Calculated properties

At the r2SCAN+rVV10 level, wurtzite GaN with 8.33% Gd on the cation sublattice ((0001) film, εxx = εyy = +1%, single SQS cell (Ga44Gd4N48)) (remark: not checked against measurements) shows an a lattice parameter of 3.267 Å and a unit-cell parameter c of 5.186 Å. According to r²SCAN, layer-ordered wurtzite AlN with Y on 25% of cation sites, filling one basal plane after the next adjacent one (Al36Y12N48 supercell, zero stress) (remark: not checked against measurements) has an a lattice parameter of 3.250 Å and a unit-cell parameter c of 5.309 Å. According to r²SCAN, Li2PtSb (#216) has a unit-cell parameter a of 6.309 Å. Experimentally, Al3Hf (I4/mmm) has a = 3.893, c = 8.925 Å (D022). According to r²SCAN, D022 Al3Hf has a unit-cell parameter a of 3.922 Å and a c-axis length of 8.856 Å. According to r2SCAN+rVV10, (Mg, Hf)-codoped w-AlN with Mg on 16.7% and Hf on 16.7% of cation sites ((0001) film, εxx = εyy = -3%, single SQS cell (Al32Mg8Hf8N48)) (remark: not checked against measurements) has an a lattice parameter of 3.139 Å and a unit-cell parameter c of 5.174 Å. According to DFT-LDA, NaCl-type AlN with Ge on 6.25% of cation sites, compensated by 2.08% cation-site vacancies (fully relaxed, single Al44Ge3N48 SQS) (remark: not checked against measurements) has an a lattice parameter of 4.020 Å. According to GGA-PBEsol, perovskite SrTiO3 with 1 La for Sr and 1 N for O in 4 formula units (lowest arrangement found, stress-free, space group P1, pseudocubic axes a ≤ b ≤ c) (remark: not checked against measurements) has a unit cell parameter a of 3.869 Å, a cell length b of 3.876 Å, a c-axis length of 3.950 Å, a Vf.u. of 59.24 Å³, an avg. ∠M–X–M (X = anion linking MX₆ octahedra) of 166.3 ° and a largest cell-angle deviation Δθ_max from 90° of 0.2 °. According to r2SCAN+rVV10, wurtzite AlN with Y on 33.3% of the cation sites ((0001) film at 0% biaxial strain, one quasi-random Al32Y16N48 cell) (remark: not checked against measurements) has an a lattice parameter of 3.346 Å and a unit-cell parameter c of 5.169 Å. Experiment gives Ga (Cmcm) a = 2.9, b = 8.13, c = 3.17 Å (257 K, diffraction, on the paper's own axes). According to GGA-PBEsol, Ga (Cmcm) (remark: the lattice has imaginary phonons at 295 K in one or more functionals) has a unit-cell parameter a of 2.7407 Å, a b-axis length of 7.9408 Å and a c-axis length of 3.300 Å. When Ca3AuN (Pm-3m) is measured, a = 4.822 Å (diffraction). At the r²SCAN level, antiperovskite Ca3AuN shows a unit-cell parameter a of 4.805 Å. Measurements on PtBi (P63/mmc) find a = 4.315, c = 5.49 Å (NiAs type, powder, 298 K, X-ray diffraction). At the r²SCAN level, NiAs-type platinum monobismuthide (#194) shows a unit-cell parameter a of 4.3787 Å and a c-axis length of 5.5443 Å. At the DFT-LDA level, AlN in the flat-layer P6_3/mmc-type hexagonal structure (planarity imposed), 16.7% of cation sites occupied by Y (in-plane lattice fixed to that of wurtzite (0001) at -3% biaxial strain, one Al40Y8N48 special quasirandom structure) (remark: not checked against measurements) shows an a lattice parameter of 3.109 Å and a unit-cell parameter c of 5.460 Å. At the r²SCAN level, wurtzite Al0.75Sc0.25N with 2.08% B on the cation sublattice (fully relaxed, single Al35Sc12BN48 SQS) (remark: not checked against measurements) shows an a lattice parameter of 3.214 Å and a unit-cell parameter c of 4.988 Å. When PtPb (P63/mmc) is measured, a = 4.25, c = 5.46 Å (NiAs type (B8)). According to r²SCAN, PtPb (P63/mmc) has a unit-cell parameter a of 4.322 Å and a c-axis length of 5.521 Å. At the r²SCAN level, 25 cation% B-doped layered hexagonal AlN (buckling suppressed, dopants filling complete columns parallel to c) (Al36B12N48 supercell, zero stress) (remark: not checked against measurements) shows an a lattice parameter of 3.195 Å and a unit-cell parameter c of 4.095 Å. Measurements on W5Si3 (I4/mcm) find a = 9.645, c = 4.97 Å (W5Si3 type). According to r²SCAN, D8m pentatungsten trisilicide has a unit-cell parameter a of 9.6183 Å and a c-axis length of 4.9405 Å. According to GGA-PBEsol, NaCl-type Al0.75Sc0.25N with Gd substituting 8.33% of the cations (fully relaxed, single Al32Sc12Gd4N48 SQS) (remark: not checked against measurements) has an a lattice parameter of 4.270 Å. At the GGA-PBEsol level, Al0.67Sc0.33N in the flat-layer P6_3/mmc-type hexagonal structure (planarity imposed), 16.7% of cation sites occupied by Ga (in-plane lattice fixed to that of wurtzite (0001) at +2% biaxial strain, one Al24Sc16Ga8N48 special quasirandom structure) (remark: not checked against measurements) shows an a lattice parameter of 3.339 Å and a unit-cell parameter c of 4.457 Å. As measured, LiNi2Sn (Fm-3m) has a = 5.963 Å (diffraction). At the r²SCAN level, LiNi2Sn (#225) (remark: the lattice has imaginary phonons at 295 K in one or more functionals) shows a unit-cell parameter a of 5.943 Å. Measurements on NiAl (Pm-3m) find a = 2.887 Å (B2). According to RPBE, nickel monoaluminide (NiAl) (#221) has a unit-cell parameter a of 2.916 Å. According to GGA-PBEsol, gallium-doped ZrO2 in the polar Pca2_1 phase, Ga on 6.25% of cation sites with compensating V_O on 1.56% of O sites ((001) film, εxx = εyy = -2%, single SQS cell (Zr30Ga2O63)) (remark: not checked against measurements) has an a lattice parameter of 5.142 Å, a b-axis length of 4.940 Å and a unit-cell parameter c of 5.134 Å. According to GGA-PBEsol, halite-structured GaN with a cation-site Be occupancy of 8.33% and an anion-site O occupancy of 8.33% (fully relaxed, single Ga44Be4N44O4 SQS) (remark: not checked against measurements) has an a lattice parameter of 4.212 Å. According to r²SCAN, ZnO in the flat-layer P6_3/mmc-type hexagonal structure (planarity imposed), 16.7% of cation sites occupied by Mg (in-plane lattice fixed to that of wurtzite (0001) at +1% biaxial strain, one Zn40Mg8O48 special quasirandom structure) (remark: not checked against measurements) has an a lattice parameter of 3.273 Å and a unit-cell parameter c of 4.727 Å. At the GGA-PBEsol level, a (111) MgO/BeO superlattice in the rock-salt structure (C2/m structure, 5/1 cation layers per period, no external stress, a ≤ b ≤ c in pseudocubic notation) (remark: not checked against measurements) shows a unit cell parameter a of 3.932 Å, a cell length b of 4.278 Å, a c-axis length of 4.319 Å, a Vf.u. of 18.13 Å³ and a largest cell-angle deviation Δθ_max from 90° of 2.3 °.